Calculated properties

[r2SCAN+rVV10] Mg4RuIn8Sn3As16 (space group I-4m2, no. 119): atomic volume = 27.2 Å³/atom
[DFT (r2SCAN)] Y2Fe2Si2B (space group C2/m, no. 12): atomic volume = 16.0 Å³/atom
[r2SCAN+rVV10] Y2BC2 (space group I4/mmm, no. 139): atomic volume = 14.3 Å³/atom
[DFT (r2SCAN)] BaPd2P4 (space group I4/mmm, no. 139): atomic volume = 19.9 Å³/atom
[DFT (r2SCAN)] In2TeO6 (space group P42/mnm): atomic volume = 12.4 Å³/atom
[r2SCAN+U+rVV10] Li2NiO3 (space group C2/m): atomic volume = 7.8 Å³/atom
[hybrid DFT (HSE06)] Ag2MgGeO4 (space group I-4): atomic volume = 13.9 Å³/atom
[DFT (r2SCAN)] Sr16Sc15InO40 (space group Cm, no. 8): atomic volume = 14.5 Å³/atom
[DFT (r2SCAN)] SrCu3Se3 (space group R-3, no. 148): atomic volume = 21.7 Å³/atom
[r2SCAN+D4] Sb4TeS2 (space group R-3m): atomic volume = 28.3 Å³/atom
[DFT (r2SCAN)] Ti5Si4 (space group Pnma): atomic volume = 15.1 Å³/atom
[DFT (r2SCAN)] BaCu2GeSe4 (space group P3121, no. 152): atomic volume = 25.0 Å³/atom
[DFT (r2SCAN)] FeIr5 (space group Cmmm): atomic volume = 13.9 Å³/atom
[DFT (r2SCAN)] β-lithium arsenate: atomic volume = 10.4 Å³/atom
[r2SCAN+U] CoTeO3 (space group Pnma): atomic volume = 12.2 Å³/atom
[r2SCAN+rVV10] half-Heusler hafnium nickel tin: atomic volume = 18.5 Å³/atom [experiment: volume 18.76 Å³/atom (diffraction)]
[r2SCAN+rVV10] PbMgCdO4 (space group P4122, no. 91): atomic volume = 13.3 Å³/atom
[DFT (r2SCAN)] Tm3CdN (space group Pm-3m, no. 221): atomic volume = 21.0 Å³/atom
[r2SCAN+rVV10] Y3HgTe2 (space group P-3m1): atomic volume = 28.6 Å³/atom
[hybrid DFT (HSE06)] delafossite SmCuO2: atomic volume = 16.5 Å³/atom [experiment: volume 16.51 Å³/atom (diffraction)]
[r2SCAN+U] Ni16Sn15PO48 (space group R3, no. 146): atomic volume = 11.1 Å³/atom
[DFT (r2SCAN)] Mg2MnPd5 (space group Pbam, no. 55): atomic volume = 15.2 Å³/atom
[hybrid DFT (HSE06)] Pb4Zr3TiO12 (PZT 75/25) (space group I4mm, no. 107): atomic volume = 14.2 Å³/atom
[DFT (r2SCAN)] In3SnO6 (space group R-3, no. 148): atomic volume = 13.5 Å³/atom